{"formula": "LaBiSb", "sg": "I4/mmm, No. 139", "xc": "r²SCAN+rVV10", "calculated E_gap [eV]": 0.0}
{"formula": "yttrium digermanate", "sg": "C2/m, No. 12", "xc": "r²SCAN+rVV10", "calculated E_gap [eV]": 4.7}
{"formula": "TaSi2N4", "sg": "R3m", "xc": "r²SCAN", "calculated E_gap [eV]": 0.0}
{"formula": "CsAgIn₂Te₄", "sg": "C2/c, No. 15", "xc": "r²SCAN", "calculated E_gap [eV]": 1.2}
{"formula": "Tl₅SrTiVS₈", "sg": "P2, No. 3", "case": "start: r²SCAN", "xc": "GW (G0W0 from r²SCAN)", "calculated E_gap [eV]": 2.6}
{"formula": "Ba₃Y₄O₉", "sg": "R3̄c, No. 167", "xc": "DD-RSH-CAM with spin-orbit coupling", "calculated E_gap [eV]": 6.6, "experiment": "Ba3Y4O9 (R3): band gap 5.59 eV (powder, diffuse reflectance)"}
{"formula": "xenotime yttrium(III) phosphate", "sg": "I4₁/amd, No. 141", "xc": "r²SCAN+rVV10", "calculated E_gap [eV]": 6.6, "experiment": "optical gap 8.55 eV (powder, 7 K, exciton peak in VUV luminescence excitation spectrum)"}
{"formula": "ordered Ga₀.₇₅Al₀.₂₅N", "sg": "I4̄2m, No. 121", "xc": "HSE", "calculated E_gap [eV]": 3.6, "experiment": "Ga0.75Al0.25N (alloy, P63mc): band gap 3.95 eV (film, 106 nm, 300 K, spectroscopic ellipsometry)"}
{"formula": "cubic K₂Sn₂O₃", "xc": "r²SCAN", "calculated E_gap [eV]": 1.5}
{"formula": "Al₄Rh₂O₉", "sg": "P3̄c1, No. 165", "xc": "HSE", "calculated E_gap [eV]": 3.9}
{"formula": "ScAlF₆", "sg": "R3̄, No. 148", "xc": "DD-RSH-CAM", "calculated E_gap [eV]": 14.8}
{"formula": "HgSe2", "sg": "P3121", "xc": "HSE", "calculated E_gap [eV]": 1.7}
{"formula": "Ga₄Al₆BiSb₇As₂", "sg": "P1, No. 1", "xc": "r²SCANh", "calculated E_gap [eV]": 1.6}
{"formula": "Mg₃Si₂Te₆", "sg": "R3̄, No. 148", "xc": "r²SCAN+rVV10", "calculated E_gap [eV]": 1.8}
{"formula": "HgSi₃C₃", "sg": "Pm3̄n, No. 223", "xc": "HSE", "calculated E_gap [eV]": 1.1}
{"formula": "KNa₂CoV₂O₈", "sg": "P3̄, No. 147", "xc": "r²SCAN+rVV10", "calculated E_gap [eV]": 1.9}
{"formula": "SrHfV₂O₈", "sg": "P1̄, No. 2", "xc": "r²SCAN", "calculated E_gap [eV]": 2.8}
{"formula": "Ba₆Y₁₇InO₃₂", "sg": "Pm, No. 6", "xc": "r²SCAN+rVV10", "calculated E_gap [eV]": 2.2}
{"formula": "InAl3N4", "sg": "Pmn21", "xc": "HSE", "calculated E_gap [eV]": 4.0}
{"formula": "ordered TlIn₀.₅Ga₀.₅Te₂", "sg": "I4̄2m, No. 121", "xc": "HSE", "calculated E_gap [eV]": 0.9, "experiment": "TlIn0.5Ga0.5Te2 (alloy, I4/mcm): band gap 0.85 eV (thermal gap from resistivity and Hall carrier density)"}
{"formula": "Si2S", "sg": "P63/mmc", "xc": "r²SCAN+D4", "calculated E_gap [eV]": 0.0}
{"formula": "CrVO2(OH)2", "sg": "Pm", "xc": "HSE", "calculated E_gap [eV]": 2.8}
{"formula": "VBO₄", "sg": "C222₁, No. 20", "xc": "HSE", "calculated E_gap [eV]": 4.3}
{"formula": "NaCaTi₂W₂Co₄GeAs₅", "sg": "Pm, No. 6", "xc": "HSE", "calculated E_gap [eV]": 0.0}